{"formula": "ilmenite-type magnesium metagermanate", "sg": "R3̄", "xc": "DFT-r2SCAN", "conduction-band effective mass [m_e]": 0.36}
{"formula": "Cu₄Hg₂SnGeSe₈", "sg": "Amm2", "xc": "DFT-HSE06", "theoretical smallest direct gap [eV]": 0.386}
{"formula": "La-326 (La₃Ni₂O₆)", "sg": "I4/mmm", "case": "-2.4% biaxial strain parallel to (001)", "xc": "DFT-PBEsol", "theoretical band gap [eV]": 0.0}
{"formula": "CrRuP", "sg": "Pnma", "xc": "DFT-HSE06", "theoretical band gap [eV]": 0.3}
{"formula": "AgBi₂S₃F", "sg": "P2₁/m", "xc": "DFT-r2SCAN", "formation energy per atom [eV per atom]": -0.7}
{"formula": "ScZr₄TiGe₄", "sg": "P4/m", "case": "in the ScZr₄TiSi₄ lattice", "xc": "PET-OMat-S (machine-learned potential)", "C44 [GPa]": 106.2, "Poisson's ratio from the Hill-averaged bulk and shear moduli": 0.269, "isotropic aggregate VP [km s⁻¹]": 5.909, "transverse elastic wave velocity in the polycrystal [km s⁻¹]": 3.323, "Debye temperature from elastic constants [K]": 417.8}
{"formula": "C₂H₇N₃O₂", "sg": "P1̄", "case": "at a pressure of 2 GPa", "xc": "r²SCAN+rVV10", "conduction-band effective mass [m_e]": 2.86}
{"formula": "MgLa₂CoO₆", "sg": "R3̄", "case": "+1.6% uniaxial strain parallel to [0001]", "xc": "MS2", "electronic DOS in a window of about ±0.2 eV centered on the Fermi energy [states/eV per atom]": 0.557, "spin polarization near the Fermi level [%]": -99.87, "largest on-site spin moment [μB]": 0.646}
{"formula": "CaNi₂Sb₂O₄Se₂", "sg": "I4/mmm", "case": "-1.2% uniaxial strain parallel to [110]", "xc": "r²SCAN+rVV10", "V/N [Å^3/atom]": 16}
{"formula": "Mn₄Hg₂S₅Se", "sg": "P3m1", "xc": "DFT-r2SCAN", "ρ_calc [g cm⁻³]": 4.936, "mean nearest-neighbor separation [Å]": 2.476, "a-axis length [Å]": 4.102, "lattice parameter c [Å]": 19.86, "average nearest-neighbor distance at the 4-coordinate Mn site [Å]": 2.461}
{"formula": "CsZn4Bi3", "sg": "P4/mmm", "xc": "DFT-PBEsol", "V/N [Å^3/atom]": 29}
{"formula": "θ-Al₂Cu", "sg": "I4/mcm", "case": "-2.25% uniaxial strain parallel to [100]", "experiment": "unstrained Al2Cu (I4/mcm): volume = 14.96 Å³/atom (diffraction)", "xc": "EAM (force field)", "V/N [Å^3/atom]": 15}
{"formula": "Mo₂VReS₈", "sg": "Imm2", "xc": "PET-OMat-S+D3(BJ) (machine-learned potential)", "remark": "without LO-TO splitting", "ω_max(Γ) [1/cm]": 464}
{"formula": "C₁₆H₁₀ZnN₄O₂", "sg": "P1̄", "xc": "SevenNet-l3i5+D3(BJ) (machine-learned potential)", "V/N [Å^3/atom]": 9}
{"formula": "Ga2B2N3As", "sg": "R3m", "xc": "PET-OMAD-S (machine-learned potential)", "V/N [Å^3/atom]": 11}
{"formula": "Sn₂Cu₅S₇", "sg": "C2", "case": "+2.4% biaxial strain parallel to (100)", "xc": "WC", "electronic DOS in a window of about ±0.4 eV centered on the Fermi energy [states/eV per atom]": 0.369, "strain energy [meV per atom]": 6.177, "mean in-plane stress (negative in compression) [GPa]": 2.090}
{"formula": "Ge₂SnTe₄", "sg": "C2/m", "xc": "DFT-HSE06", "remark": "doubtful: it includes the strain energy of another functional's geometry", "formation energy per atom [eV per atom]": -0.1}
{"formula": "PbSrTi₂O₆", "sg": "P4/mmm", "case": "at a pressure of 6 GPa", "xc": "PBEsol0", "theoretical smallest direct gap [eV]": 4.089}
{"formula": "Pb₃STeSe", "sg": "C2/m", "case": "+2.4% biaxial strain parallel to (100)", "xc": "DFT-HSE06", "conduction-band effective mass [m_e]": 0.16}
{"formula": "Ga3Al5As8", "sg": "Cm", "xc": "PET-MAD-S 1.6+D3(BJ) (machine-learned potential)", "V/N [Å^3/atom]": 23}
{"formula": "Cr₂Ir", "sg": "Cmcm", "case": "+1.5% biaxial strain parallel to (001)", "xc": "DFT-r2SCAN", "remark": "doubtful: the average over energy may be far from the value at the Fermi level itself, and can even change the other way", "electronic DOS in a window of about ±0.2 eV centered on the Fermi energy [states/eV per atom]": 1.049}
{"formula": "NaClF", "sg": "I4/mmm", "case": "-1.6% biaxial strain in the (110) plane", "xc": "DFT-PBEsol", "conduction-band effective mass [m_e]": 0.87}
{"formula": "Zr6MoCu", "sg": "Pmmm", "xc": "BEEF-vdW", "electronic DOS in a window of about ±0.2 eV centered on the Fermi energy [states/eV per atom]": 1.114}
{"formula": "half-Heusler TiCoAs", "xc": "PET-OMat-S (machine-learned potential)", "isotropic aggregate VP [km s⁻¹]": 6.199, "transverse elastic wave velocity in the polycrystal [km s⁻¹]": 3.439, "Debye temperature from elastic constants [K]": 465.6}
{"formula": "ordered In₀.₂₅Al₀.₇₅S", "sg": "P6₃mc", "xc": "rev-vdW-DF2", "absorption edge at α = 10 μm⁻¹ [eV]": 2.740, "R(589 nm) [%]": 25.52, "refractive index at 589 nm": 3.042, "k (589 nm)": 0.014, "refractive index at 193 nm": 1.968, "k (193 nm)": 2.557}
{"formula": "SrHg₂P₂", "sg": "P3̄m1", "xc": "r²SCAN+rVV10", "remark": "doubtful: it includes the strain energy of another functional's geometry", "formation energy per atom [eV per atom]": -0.5}
{"formula": "UCu₄Al₈", "sg": "I4/mmm", "experiment": "a = 8.763, c = 5.104 Å (CeMn4Al8 type), density = 6 g/cm³ (CeMn4Al8 type, X-ray)", "xc": "DFT-PBEsol", "a-axis length [Å]": 8.742, "lattice parameter c [Å]": 5.063, "ρ_calc [g cm⁻³]": 6.078, "mean nearest-neighbor separation [Å]": 2.612}
{"formula": "Ag₂FeCuP₂O₈", "sg": "P4̄", "case": "-1.5% uniaxial strain parallel to [001]", "xc": "PBEsol+DMFT", "maximum long-time d-shell magnetic moment in the paramagnetic phase [μB]": 3.828, "maximum instantaneous local moment of a d shell [μB]": 3.854}
{"formula": "CdMg₄Se₃Te₂", "sg": "Cm", "xc": "DFT-PBEsol", "Debye temperature from elastic constants [K]": 201.4, "direction-averaged hole mass mh (harmonic mean) [m_e]": 0.562}
{"formula": "cupric molybdate-III", "case": "-1% biaxial strain parallel to (001)", "xc": "DFT-PBEsol", "remark": "doubtful", "strain energy [meV per atom]": 1.894, "mean in-plane stress (negative in compression) [GPa]": -2.177}
{"formula": "strontium iron molybdenum oxide (Sr₂FeMoO₆)", "sg": "P4/mmm", "experiment": "Sr2FeMoO6 (B-site ordered tetragonal double perovskite, I4/m): saturation moment per atom = 0.38 μB (ceramic, 5 K, SQUID magnetometry)", "xc": "rev-vdW-DF2", "net magnetic moment μ [μB/atom]": 0.3}
{"formula": "TaRuCu₄", "sg": "F4̄3m", "xc": "SevenNet-l3i5 (machine-learned potential)", "formation energy per atom [eV per atom]": 0.0}